Calculated properties

Task: estimate the PBE0-1/3 result for zinc-blende Si0.5Ge0.5 (at 3 gigapascals).
Answer: computed energy gap 2.17 eV
In experiments on Si0.5Ge0.5 (alloy, amorphous), the optical gap is 1.43 eV (film, hydrogenated a-Si,Ge:H, about 50 at.% Ge, magnetron sputtered, Tauc plot).

Q: What does HSEsol give for ordered Sn0.2Si0.8 [No. 12]?
A: The computed energy gap is 0.67 eV.

Q: What does LAK give for MoPt2-type VPt2 [Immm] (+2% biaxial strain in the (001) plane)?
A: The computed energy gap is 0.00 eV.

Task: estimate the HSE result for BaMgS2O8 [No. 148] (biaxial ε∥ = +2.4%, (10-10) plane).
Answer: computed energy gap 7.91 eV

Task: estimate the GGA-PBEsol result for TaAu [Cmme] (at 20 GPa).
Answer: computed energy gap 0.00 eV

Task: estimate the GGA-PBEsol result for YTaAs [I4/mmm] (+0.75% biaxial strain in the (001) plane).
Answer: computed energy gap 0.00 eV

Task: estimate the optB88-vdW result for WNi3 [P63/mmc].
Answer: computed energy gap 0.00 eV

Q: What does r²SCAN give for Be3Zn5S5Se3 [P3m1]?
A: The computed energy gap is 2.27 eV.

Q: What does HISS give for ordered PbSe0.8Te0.2 [No. 166] (at 2 gigapascals)?
A: The computed energy gap is 0.81 eV.

Task: estimate the HISS result for MgPb3Sn2Se6 [No. 156] (sheared by +1.8% between the [11-20] and [1-100] axes).
Answer: computed energy gap 0.34 eV

Q: What does M06-SX give for two-layer pseudowollastonite (CaSiO3) [No. 15] (+2.4% uniaxial strain parallel to [001])?
A: The computed energy gap is 6.74 eV.

Task: estimate the GGA-PBEsol result for rock-salt YS [No. 225].
Answer: computed energy gap 0.00 eV
When YS (Fm-3m) is measured, the band gap is 0 eV (a metal, no gap).

Q: What does HSE give for CaZn2H3O3F3 [No. 8]?
A: The computed energy gap is 5.61 eV.

Q: What does HSE give for wurtzite ZnTe [No. 186]?
A: The computed energy gap is 2.28 eV.
In the lab, ZnTe (P63mc) shows a band gap of 2.3 eV (nanostructure, micro-photoluminescence of single nanowires at room temperature).

Q: What does HSE give for Ta2PdSb3 [P-4m2]?
A: The computed energy gap is 0.00 eV.

Task: estimate the HSE12 result for Mg2Cd3S5 [I-4m2] (on the lattice of Mg2Cd3Se5).
Answer: computed energy gap 2.78 eV

Task: estimate the optB88-vdW result for TiTaN2 [No. 164].
Answer: computed energy gap 0.00 eV

Q: What does GW (G₀W₀@r2SCAN) give for BaSr5O2S4 [No. 8]?
A: The computed energy gap is 3.98 eV.

Task: estimate the r2SCAN+rVV10 result for Fe2CrCSn [No. 123] (+3% [001] uniaxial strain, lateral dimensions fixed).
Answer: computed energy gap 0.00 eV

Q: What does r2SCANh give for phenacite-type Ge3N4 (at 15 gigapascals)?
A: The computed energy gap is 4.30 eV.

Q: What does revTPSS give for PtNi5 [No. 187] (in the unit cell of CoNi5)?
A: The computed energy gap is 0.00 eV.

Task: estimate the HSE result for Mo2IrRu5Al4 [No. 139].
Answer: computed energy gap 0.00 eV

Q: What does MN12-SX give for Mn3Ru [No. 221] (remark: doubtful)?
A: The computed energy gap is 0.00 eV.

Task: estimate the GGA-PBEsol result for BiTaO4 [No. 36].
Answer: computed energy gap 2.79 eV
In the lab, BiTaO4 (phase not stated) shows a band gap of 2.7 eV.

Q: What does TPSS give for Cs2PdH3Cl [No. 38]?
A: The computed energy gap is 2.49 eV.

Task: estimate the HSE result for KBC [No. 194].
Answer: computed energy gap 1.14 eV

Q: What does GGA-PBEsol give for PbRuF6 [No. 148] (in the unit cell of PbMnF6)?
A: The computed energy gap is 0.00 eV.

Q: What does evGW0@r2SCAN give for Cd3Mg3Se5Te [No. 156]?
A: The computed energy gap is 2.36 eV.

Q: What does HSE12s give for Pb3MoO6 [No. 148]?
A: The computed energy gap is 2.20 eV.

Q: What does HSE03 give for ordered Hf0.75Zr0.25C [No. 221]?
A: The computed energy gap is 0.00 eV.

Task: estimate the HSE result for Na2CdSTe [No. 156] (sheared by +3.38% between the [1-100] and [0001] axes).
Answer: computed energy gap 2.16 eV

Task: estimate the LDA result for In6NPSb4 [Pmm2].
Answer: computed energy gap 0.00 eV